First-principles data

| Crystal | Space group | Case | expt. | Method | Remark | Volume [Å3/atom] |
|---|---|---|---|---|---|---|
| ordered Si<sub>0.5</sub>Sn<sub>0.25</sub>Ge<sub>0.25</sub> | #9 | +2% [001] uniaxial strain | - | WC | - | 24 |
| Ag<sub>3</sub>Tl<sub>2</sub>BiO<sub>6</sub> | #12 | - | - | DFT (PBEsol) | - | 17 |
| Co<sub>5</sub>Ge | #38 | - | - | DFT (PBEsol) | doubtful: it relaxed to a cell whose proportions differ from the given one's by over 8% | 11 |
| HfPtZn | #63 | - | - | DFT (r2SCAN) | - | 17 |
| B2 CoHf | Pm-3m | - | volume 15.84 Å³/atom (diffraction) | DFT (PBEsol) | - | 15 |
| CsKCaH<sub>4</sub> | #107 | - | - | DFT (PBEsol) | - | 21 |
| Ti3HfAl2C2 | P3m1 | - | - | vdW-DF-cx | - | 14 |
| Li<sub>3</sub>SbS<sub>4</sub> | #121 | - | - | r2SCAN+D3(BJ)-ATM | - | 21 |
| Ga<sub>2</sub>AlNSb<sub>2</sub> | #44 | - | - | DFT-LDA | - | 21 |
| BaCaSi | Pnma | - | - | PET-OMAD-S (machine-learned potential) | - | 32 |
| RbCrF6 | R-3 | -3.6% biaxial strain in the (0001) plane | - | LDA+U | - | 13 |
| Co2Al3 | P-3m1 | - | - | hybrid DFT (HSE06) | - | 13 |
| GdSnN | #129 | - | - | DFT (PBEsol) | - | 21 |
| Ru<sub>2</sub>NiPtO<sub>8</sub> | #71 | - | - | hybrid DFT (HSE06) | doubtful | 10 |
| CaRuO<sub>4</sub>F | #12 | - | - | hybrid DFT (HSE06) | - | 17 |
| ordered MgS<sub>0.2</sub>Se<sub>0.8</sub> | #71 | pressure: 6 GPa | - | DFT (r2SCAN) | - | 18 |